| Crystal | Space group | System | Functional | Result | expt. |
|---|---|---|---|---|---|
| celestine (SrSO4) | Pnma, No. 62 | - | DFT (r2SCAN) | cell parameter a 8.357 angstrom; b-axis length 5.351 angstrom; unit-cell parameter c 6.880 angstrom | a = 8.377, b = 5.35, c = 6.873 Å (diffraction, on the paper's own axes) |
| β-Ag2Te | P21/c, No. 14 | - | r2SCAN+D3 | atomic volume 22.4 Å3/atom | volume = 22.56 Å³/atom (297 K, diffraction) |
| Y2Fe14B | P42/mnm | - | DFT (r2SCAN) | formation enthalpy -0.09 eV per atom | - |
| spinel NiCr2O4 | Fd-3m, No. 227 | - | revPBE | magnetic moment per atom 0.57 Bohr magnetons per atom | saturation moment per atom = 0.0471 μB (spinel, 4 K) |
| tetragonal Ba4Ga4SnSe12 | P-421c, No. 114 | - | DFT-PBEsol | atomic volume 28.3 Å3/atom | volume = 28.69 Å³/atom (153 K, diffraction) |
| orthorhombic Ba3GeS5 | Pnma, No. 62 | - | BLYP | atomic volume 30.4 Å3/atom | volume = 27.49 Å³/atom (296 K, diffraction) |
| Heusler Ni2HfAl | Fm-3m | - | r2SCAN0 | atomic volume 13.7 Å3/atom | - |
| α-K2Hg3Sn2S8 | - | at the r2SCAN+rVV10 geometry | PBE0 | calculated band gap 2.82 eV | band gap = 2.39 eV (α, orthorhombic) |